Calculated properties

At the r2SCAN meta-GGA level, AgNaF2 (space group R-3m) shows an incompressibility of 62 GPa.
At the r2SCAN meta-GGA level, AlLiNa2H6 (space group Fm-3m) shows an incompressibility of 37 GPa.
According to r2SCAN meta-GGA, V3LiO6 (space group R3) has an incompressibility of 169 GPa.
According to r²SCAN+rVV10, InMg2AgSe4 (space group Pmn21) has an incompressibility of 52 GPa.
According to r2SCAN meta-GGA, BaNi2Cu3 (space group Cmcm) has an incompressibility of 87 GPa.
According to r2SCAN meta-GGA, Ti2AlB2 (space group Cmmm) has an incompressibility of 179 GPa.
According to r²SCAN+rVV10, Sb8S3 (space group R-3m) has an incompressibility of 38 GPa.
At the r²SCAN+rVV10 level, GeSi7 (space group P-43m) shows an incompressibility of 96 GPa.
At the r²SCAN+U level, SnMnTeO6 (space group P321) shows an incompressibility of 152 GPa.
According to r2SCAN meta-GGA, Co7Fe3 (space group C2/m) has an incompressibility of 201 GPa.
At the r2SCAN meta-GGA level, Sr2ScGaO5 (space group Ima2) shows an incompressibility of 123 GPa.
At the r²SCAN+rVV10 level, ZrTaP (space group Pnma) shows an incompressibility of 194 GPa.
According to r2SCAN meta-GGA, Nb4O5 (space group P42/nmc) has an incompressibility of 247 GPa.
According to r²SCAN+rVV10, LuRuGe (space group Pnma) has an incompressibility of 147 GPa.
At the r2SCAN meta-GGA level, GaCo3Fe2 (space group P-3m1) shows an incompressibility of 208 GPa.
At the r²SCAN+rVV10 level, rock-salt BaTe (space group Fm-3m) shows an incompressibility of 32 GPa. Experimentally, it has a bulk modulus of 29.4 GPa.
According to r2SCAN meta-GGA, β-Ca2SiO4 has an incompressibility of 109 GPa. As measured, Ca2SiO4 (P21/c) has a bulk modulus of 103 GPa (powder).
At the r2SCAN meta-GGA level, NiRbAs (space group P4/nmm) shows an incompressibility of 11 GPa.
At the r2SCAN meta-GGA level, Ni3Sc2Ge5 (space group Cmc21) shows an incompressibility of 121 GPa.
At the r2SCAN meta-GGA level, L11 AgPd shows an incompressibility of 143 GPa.
According to r²SCAN+U, V4NaO8 (space group Cm) has an incompressibility of 100 GPa.
According to r2SCAN meta-GGA, MgTh3C (space group Pm-3m) has an incompressibility of 79 GPa.
At the GGA-PBEsol level, AlZr2N MAX phase shows an incompressibility of 151 GPa.
According to r2SCAN meta-GGA, Zn3Nb3N (space group Fd-3m) has an incompressibility of 185 GPa.
At the r2SCAN meta-GGA level, Ti6N5 (space group C2/m) shows an incompressibility of 247 GPa.
At the r2SCAN meta-GGA level, SrLu2Te4 (space group Pnma) shows an incompressibility of 45 GPa.
According to r2SCAN meta-GGA, Li4P2O7 (space group P-1) has an incompressibility of 58 GPa.
At the r2SCAN meta-GGA level, BaCrN2 (space group I-42d) shows an incompressibility of 112 GPa.
At the r2SCAN meta-GGA level, pseudobrookite-type TiGa2O5 shows an incompressibility of 188 GPa.
According to r2SCAN meta-GGA, Mn3Ge2 (space group R-3m) has an incompressibility of 73 GPa.
At the r2SCAN meta-GGA level, BaLi2Se2 (space group I4/mmm) shows an incompressibility of 40 GPa.
According to r2SCAN meta-GGA, CaKAsO4 (space group Cmcm) has an incompressibility of 72 GPa.